First-principles data

Formula	Symmetry	System	Theory	Remark	Theoretical bandgap energy [eV]	experiment
K3NaSn3Se8	P4/nbm	-	GGA-PBE	-	1.44	K3NaSn3Se8 (tetragonal): band gap = 2.2 eV
delafossite AgInO2	R-3m	on the r2SCAN structure	HSE06 with spin-orbit coupling	-	1.61	optical gap = 2.1 eV (from a Tauc plot, at an unstated temperature, by diffuse reflectance, on a powder)
NdN	Fm-3m	-	HSE	4f levels left out	0.57	-
Tl2SnS3	C2/m	using the r2SCAN-rVV10 relaxed structure	B3LYP	-	1.88	band gap = 1.44 eV (indirect)
Bi3FeMo2O12	C2/c	-	GGA-PBE	-	1.37	-
BiSeI	Pnma	-	r2SCAN+D4	-	1.86	optical gap = 1.32 eV (light polarised E perpendicular to c)
chalcocyanite (CuSO4)	-	-	r²SCAN	-	1.13	-
layered perovskite Sr2TiO4	-	-	B3LYP	-	3.81	band gap = 3.5 eV (powder, UV-Vis against BaSO4)
Zn2P2S6	C2/m	using the r2SCAN-rVV10 relaxed structure	TASK	-	3.32	optical gap = 3.4 eV
Pb4Ga4GeS12	P-421c	on the r2SCAN structure	LC-ωPBE	-	7.69	band gap = 2.35 eV (optical spectrum)
half-Heusler HfNiSn	F-43m	-	r2SCANh	-	0.77	band gap = 0.49 eV (roughly, above 200 K, from the activation of conduction, on a single crystal)
Na2CdSnS4	C2	-	MS2	-	2.39	-